Calculated properties

TaCo2B in P21/c by r²SCAN => volume 10.7 Å³ per atom
Tb11Rh4Cd9 in Cmmm, No. 65 by r²SCAN => volume 23.8 Å³ per atom
MoZnAl2 in I-4m2, No. 119 by r²SCAN => volume 14.5 Å³ per atom
Er3GaS6 in Cmc21, No. 36 by HSE06 => volume 22.2 Å³ per atom [lab value: volume 21.75 Å³/atom (diffraction)]
zircon-type BiVO4 by r²SCAN => volume 14.3 Å³ per atom [lab value: volume 14.63 Å³/atom (diffraction)]
CuFeO3 in R-3, No. 148 by r²SCAN+U => volume 9.8 Å³ per atom
CdInSbTe in Pmn21, No. 31 by r²SCAN+rVV10 => volume 34.6 Å³ per atom
KSi2O4(OH) in C2/m by r²SCAN => volume 13.7 Å³ per atom
Gd2Co2Cu in Immm, No. 71 by r²SCAN => volume 18.4 Å³ per atom
ScAsO3 in Pnma, No. 62 by HSE06 => volume 11.9 Å³ per atom
MgV4O10 in P21, No. 4 by r²SCAN+U => volume 12.8 Å³ per atom
Ga2Te5 in I4/m by r²SCAN+rVV10 => volume 31.5 Å³ per atom
Fe2Ge3 in R-3c, No. 167 by r²SCAN => volume 15.6 Å³ per atom
Bi2ClF5 in P21/m, No. 11 by r²SCAN+rVV10 => volume 15.5 Å³ per atom
Er3Ag2Ga9 in Immm, No. 71 by r²SCAN => volume 18.5 Å³ per atom
PbSiF6 in R-3m, No. 166 by r²SCAN => volume 12.1 Å³ per atom
LaIn3S6 in P21/m, No. 11 by r²SCAN => volume 22.6 Å³ per atom
fcc Ni, without spin polarization by r²SCAN => volume 10.4 Å³ per atom [lab value: Ni (Fm-3m): volume 10.94 Å³/atom (diffraction)]
half-Heusler MgPtSn by r²SCAN => volume 20.8 Å³ per atom
RbCrF5 in Pmc21, No. 26 by r²SCAN+U => volume 15.4 Å³ per atom
CoSbAs in P21/c by r²SCAN => volume 17.6 Å³ per atom
Hf3SiO8 in P-43m, No. 215 by r²SCAN => volume 10.4 Å³ per atom
Sc2PtSn in P21/m by r²SCAN+rVV10 => volume 20.6 Å³ per atom
Sr4Cr3O10 in I4/mmm by r²SCAN => volume 11.8 Å³ per atom
MnSn2O6 in P42/mnm, No. 136 by r²SCAN => volume 11.1 Å³ per atom
Fe3Ga3Ge2 in P-1, No. 2 by r²SCAN => volume 14.1 Å³ per atom
Bi2Ge3Se6 in R3m, No. 160 by r²SCAN => volume 26.6 Å³ per atom
Cs2CrSe3 in Cmcm, No. 63 by r²SCAN => volume 34.2 Å³ per atom
Cu3SiO4 in P4/n, No. 85 by r²SCAN+U => volume 12.0 Å³ per atom
spinel Cu2GeO4 in I41/amd, No. 141 by r²SCAN => volume 10.8 Å³ per atom
Na3Ag3Sb2 in R-3m, No. 166 by r²SCAN+rVV10 => volume 25.3 Å³ per atom
CaRuO4 in Pbcn, No. 60 by r²SCAN => volume 13.2 Å³ per atom